r2SCAN+rVV10 run on BaPbS2 (P21/c) finished: minimum directional electron effective mass = 0.16 mₑ, electron effective mass in the heaviest direction = 0.83 mₑ, interband spacing to the next-higher band at the electron band edge = 0.26 eV, closest approach in energy of the next band to the lowest conduction band in the vicinity of the CBM = 0.00 eV, magnitude of the exchange splitting of the conduction band edge = 0.00 eV, hole effective mass in the lightest direction = 0.39 mₑ
r²SCAN run on MgCoAlO4 (P4122), (110) surface plane, ISPIN = 1 finished: surface energy per unit area = 1.5 J m-2
r²SCAN run on CuAlTe2 (copper aluminium ditelluride) (P-3m1) finished: magnetic moment = 0.0 μB/atom
r2SCANh run on Ca17HgSb6(BO3)6 (P31m) finished: formation energy = -2.6 eV/atom
r²SCAN run on Ti2Ge2Nb2N3 (P-3m1), (0001) surface plane finished: surface energy per unit area = 0.7 J m-2
r²SCAN run on Th2TiN3 (Immm), (011) surface finished: work function = 3.1 eV
r²SCAN run on Mg7Nb18O36 (P-3m1) finished: bulk modulus B = 115 GPa
r2SCAN+rVV10 run on Ni2Cd3Ge (Fd-3m) finished: modulus of rigidity (G) = 51 GPa, Young modulus = 134 GPa
r2SCAN with the RPA's correction run on HfTi2Mo3C6 (P63/mcm), neutral C vacancy finished: vacancy formation energy for the most electronegative species with RPA correction = 1.37 eV
HSEsol run on Ca36N11Te18F (C2) finished: volume = 24 Å3/atom
r²SCAN run on LuNi (Pnma) finished: mean E_vac for a set of vacancies = 1.84 eV
HSE run on SrTa2O6 (strontium metatantalate) (P42/mnm) finished: calculated energy band gap = 3.9 eV [measured: SrTa2O6 (Pnma): band gap = 4.4 eV (powder, diffuse-reflection absorption spectroscopy)]